GFN1-xTB (tight binding) gives Ge5C3 in P-43m a lowest optical phonon frequency at Γ (imaginary shown as negative) of 113.2 1/cm. DFT-PBEsol gives CaZn2P2 in P-3m1 (-0.75% biaxial strain in the (11-20) plane) a lowest optical phonon frequency at Γ (imaginary shown as negative) of 93.20 1/cm. DFT-PBE gives titanium disilicide (TiSi2) in Fm-3m, #225 a lowest optical phonon frequency at Γ (imaginary shown as negative) of 187.5 1/cm. DFT-PBEsol gives ZrTaN2 in P-3m1, #164 a lowest optical phonon frequency at Γ (imaginary shown as negative) of 148.9 1/cm. rigid-ion Morse (force field) predicts that SnSiO4 in P321, #150 has a lowest optical phonon frequency at Γ (imaginary shown as negative) of -49.38 1/cm. PET-OMAD-S (machine-learned potential) predicts that ZrHfO4 in P-4m2, #115 (at a pressure of 6 GPa) has a lowest optical phonon frequency at Γ (imaginary shown as negative) of 123.3 1/cm. DFT-PBEsol gives 3C-SiC in F-43m (+1.5% biaxial strain in the (110) plane) a lowest optical phonon frequency at Γ (imaginary shown as negative) of 751.6 1/cm, a relative permittivity εr (electronic contribution, averaged over directions) of 7.149 and a static refractive index n(0) averaged over directions of 2.674. Experimentally, unstrained SiC (F-43m) has an electronic permittivity of 6.52. Experimentally, unstrained SiC (β, F-43m) has a refractive index of 2.647 (at 589 nm). PET-OMat-S (machine-learned potential) predicts that open-framework Si (Si24) in Cmcm (-2.25% biaxial strain in the (001) plane, other dimensions held) has a lowest optical phonon frequency at Γ (imaginary shown as negative) of 51.80 1/cm. DFT-PBE predicts that an atomically thin sheet of cobalt(II) chloride (CoCl2) has a lowest optical phonon frequency at Γ (imaginary shown as negative) of 150.4 1/cm. DFT-r2SCAN gives fluorite-type cobalt disilicide a lowest optical phonon frequency at Γ (imaginary shown as negative) of 339.9 1/cm. SevenNet-l3i5 (machine-learned potential) predicts that VTi2Si6 in Fmmm, #69 has a lowest optical phonon frequency at Γ (imaginary shown as negative) of 50.74 1/cm. MACE-MPA-0 (machine-learned potential) gives CoNiC2 in Amm2 a lowest optical phonon frequency at Γ (imaginary shown as negative) of -81.49 1/cm. PET-OMAD-S (machine-learned potential) predicts that In3Ga2AlP6 in C222, #21 has a lowest optical phonon frequency at Γ (imaginary shown as negative) of 67.90 1/cm. DFT-PBEsol predicts that half-Heusler TiCoAs in F-43m, #216 has a lowest optical phonon frequency at Γ (imaginary shown as negative) of 258.1 1/cm and a relative permittivity εr (electronic contribution, averaged over directions) of 18.97. PET-OMAD-S+D3(BJ) (machine-learned potential) gives InGaS2 in P-6m2, #187 a lowest optical phonon frequency at Γ (imaginary shown as negative) of 17.58 1/cm. GFN1-xTB (tight binding) predicts that PbGe7 in Pmm2, #25 has a lowest optical phonon frequency at Γ (imaginary shown as negative) of 32.42 1/cm. PET-OMat-S (machine-learned potential) predicts that CoRuSi2 in P4/mmm has a lowest optical phonon frequency at Γ (imaginary shown as negative) of 120.2 1/cm. MACE-MPA-0 (machine-learned potential) predicts that CoPdSi2 in P21, #4 has a lowest optical phonon frequency at Γ (imaginary shown as negative) of 81.68 1/cm. SevenNet-0 (machine-learned potential) predicts that GaAlNP in Pmm2, #25 has a lowest optical phonon frequency at Γ (imaginary shown as negative) of 135.3 1/cm. DFT-PBEsol gives AgCu3O2 in R-3m, #166 a lowest optical phonon frequency at Γ (imaginary shown as negative) of 80.85 1/cm. PET-OMat-S (machine-learned potential) predicts that Cu3PS3 in R3c, #161 has a lowest optical phonon frequency at Γ (imaginary shown as negative) of 22.38 1/cm. Stillinger-Weber (force field) predicts that Cd4HgTe5 in Imm2, #44 has a lowest optical phonon frequency at Γ (imaginary shown as negative) of 39.81 1/cm. DFT-PBE gives HfZrSi2O8 in C222, #21 (under uniaxial strain of -1% in the [100] direction) a lowest optical phonon frequency at Γ (imaginary shown as negative) of 99.37 1/cm. DFT (LDA) predicts that Mg4SeTe3 in P3m1 (-0.5% biaxial strain in the (0001) plane) has a lowest optical phonon frequency at Γ (imaginary shown as negative) of 29.02 1/cm and a relative permittivity εr (electronic contribution, averaged over directions) of 5.479. MACE-MPA-0 (machine-learned potential) gives Tl2PbO3 in Cmcm a lowest optical phonon frequency at Γ (imaginary shown as negative) of -47.15 1/cm. DFT (LDA) gives WMoSe3Te in P3m1, #156 (under uniaxial strain of -2.25% in the [1-100] direction) a lowest optical phonon frequency at Γ (imaginary shown as negative) of 30.68 1/cm. DFT-PBEsol predicts that an atomically thin sheet of TiSSe has a lowest optical phonon frequency at Γ (imaginary shown as negative) of 126.0 1/cm. DFT-PBE predicts that BaNCOCl in P21/m, #11 has a lowest optical phonon frequency at Γ (imaginary shown as negative) of 55.84 1/cm, a relative permittivity εr (electronic contribution, averaged over directions) of 2.954 and a static refractive index n(0) averaged over directions of 1.719. DFT-PBEsol gives Ga2AlSb3 in P3m1, #156 (+2% equibiaxial strain in (10-10)) a lowest optical phonon frequency at Γ (imaginary shown as negative) of 28.00 1/cm. PET-MAD-S 1.6+D3(BJ) (machine-learned potential) predicts that AlBN2 in P-4m2 (+2.4% shear strain between [100] and [001]) has a lowest optical phonon frequency at Γ (imaginary shown as negative) of 447.6 1/cm. DFT-PBE predicts that wurtzite aluminum antimonide (strained +1.5% in shear between [11-20] and [0001]) has a lowest optical phonon frequency at Γ (imaginary shown as negative) of 47.28 1/cm. PET-OMAD-S+D3(BJ) (machine-learned potential) gives alpha-lithium nitride (-0.5% equibiaxial strain in (0001)) a lowest optical phonon frequency at Γ (imaginary shown as negative) of -117.6 1/cm.